Ba3HfZrO7 (I4mm) (on the lattice of Sr3HfZrO7) was studied in PBEsol, where its computed smallest direct gap equals 3.185 eV.
Within HSE03, ordered Sc0.5Al0.5N (P3m1) (at 4 GPa) is found to have a computed smallest direct gap of 4.288 eV.
ordered ZnS0.8Se0.2 (R3m) (at 3 GPa) was studied in PBEsol, where its computed smallest direct gap equals 1.698 eV.
Within HSE03, tetragonal BTO (P4mm) (-3.6% biaxial strain in the (001) plane) is found to have a computed smallest direct gap of 3.995 eV. When unstrained BaTiO3 (tetragonal, P4mm) is measured, the smallest direct gap is 3.13 eV (single crystal, 298 K, from k^2 extrapolation, optical absorption edge).
CdZnSSe (P3m1) was studied in MS2, where its computed smallest direct gap equals 0.969 eV. In experiments on Cd0.5Zn0.5S0.5Se0.5 (wurtzite, P63mc), the band gap is 2.43 eV (film, 300 K, optical transmission).
Within r2SCAN, RbNaH2O2 (Pm) (-3% uniaxial strain along [001], other dimensions held) is found to have a computed smallest direct gap of 3.204 eV.
Sn2PtS3Se3 (Cm) (+2.4% biaxial strain in the (001) plane) was studied in HSE06@PBE, where its computed smallest direct gap equals 1.651 eV.
Within TPSS, RbZnCO3F (P-6m2) is found to have a computed smallest direct gap of 1.446 eV.
YLuAl2O6 (P-3m1) (+0.8% biaxial strain in the (10-10) plane) was studied in mBJ, where its computed smallest direct gap equals 5.658 eV.
Within LDA, ordered SnS1.75Se0.25 (R3m) (-2.4% biaxial strain in the (10-10) plane) is found to have a computed smallest direct gap of 0.533 eV.
YAl3O6 (C2/m) (-2.4% biaxial strain in the (001) plane) was studied in GLLB-SC, where its computed smallest direct gap equals 8.491 eV.
ScLuAl2O6 (P21/c) was studied in HSE06, where its computed smallest direct gap equals 4.776 eV.
potassium zirconate (Pnma) was studied in PBEsol, where its computed smallest direct gap equals 3.767 eV.
Within PBEsol0, aluminum tantalate (Cmc21) (-1.5% uniaxial strain along [001]) is found to have a computed smallest direct gap of 5.457 eV.
Within GLLB-SC, In2Ga5AlN8 (Cm) (+4.5% biaxial strain in the (100) plane) is found to have a computed smallest direct gap of 1.950 eV.
wurtzite cadmium selenide (P63mc) was studied in HSE06, where its computed smallest direct gap equals 1.614 eV. Experiment gives it a band gap of 1.74 eV (300 K).